Calculated properties

Crystal  Space group  System  Functional  Remark  Result  observed
orthorhombic Ca2BiAsO6  #36  substitutional titanium impurity at the bismuth site, 1/4 substitution  r²SCAN  doubtful  computed widest gap near the Fermi level 2.159 eV  -
monoclinic Co5Ni4CuAg2  #8  -  MACE-MPA-0 (machine-learned potential)  -  shear modulus (Hill average) 52.51 GPa; Young's modulus (Hill average) 141.7 GPa; highest zone-centre vibration of the computed cell 266.7 cm⁻¹; Poisson's ratio (Hill average) 0.350; longitudinal speed of sound in a polycrystal 4.989 km/s; transverse speed of sound in a polycrystal 2.399 km/s  -
hexagonal YPd2Al3  #191  neutral palladium-on-aluminum antisite defect, supercell size: 54 atoms  PBEsol  -  density of states within about 0.4 eV of the Fermi level 0.452 states/eV per atom  -
In5Ga3Te4Se4  P3m1  P substituting for Se (site 2 of 4), 1 in 12  rVV10  -  substitution energy 1.20 eV  -
hexagonal BaPt  #194  -  r²SCAN  -  lattice constant a 5.073 Å; lattice constant c 5.462 Å; density 9.068 g/cm³; mean distance to the nearest neighbour 2.981 Å; shortest distance between two atoms 2.731 Å  a = 5.057, c = 5.42 Å (293 K, diffraction)
tetragonal Sr2PdIn2Sn4  #139  substitutional lanthanum impurity at the strontium site, 1/8 substitution  r2SCAN+SOC  -  substitution energy -0.52 eV  -
hexagonal Ca3WN3  #176  (0001)-oriented surface, t_film = 10.0 Å  r²SCAN  doubtful: the reference from which the result counts may be unsound  surface energy 0.66 J/m²  -
monoclinic Li2ScRhO4  #10  substitutional cadmium impurity at the lithium site (site 2 of 2), 1/8 substitution  mTASK  -  net spin moment of the cell 1 μB; largest spin moment on one atom 0.218 μB  -